[r²SCAN+rVV10] Au2Cs3RbSb2 (#6): mean atomic volume = 39.8 Å³/atom
[r²SCAN] Sc6AlSi2 (Immm): mean atomic volume = 20.8 Å³/atom
[r²SCAN+U] LiMnO7P2 (#5): mean atomic volume = 10.6 Å³/atom; vs expt.: LiMnO7P2 (P21): volume 11.58 Å³/atom (diffraction)
[r²SCAN] BiO6OsSr (#163): mean atomic volume = 15.3 Å³/atom
[r²SCAN] CuIn2 (Fddd): mean atomic volume = 19.7 Å³/atom
[r²SCAN] Ga2NbPd (#123): mean atomic volume = 15.4 Å³/atom
[r²SCAN] Mg3PtRh2Zn3 (#189): mean atomic volume = 15.2 Å³/atom
[r²SCAN] ScMg2In (P4/mmm): mean atomic volume = 22.0 Å³/atom
[r²SCAN] palladium tetrafluoride (PdF4) (#43): mean atomic volume = 12.5 Å³/atom; vs expt.: volume 12.57 Å³/atom (diffraction)
[r²SCAN+rVV10] Cl5LiMgPb (#15): mean atomic volume = 23.4 Å³/atom
[r²SCAN] O12TaY6 (#148): mean atomic volume = 13.5 Å³/atom
[r²SCAN] RbPt2F11 (Ibam): mean atomic volume = 17.9 Å³/atom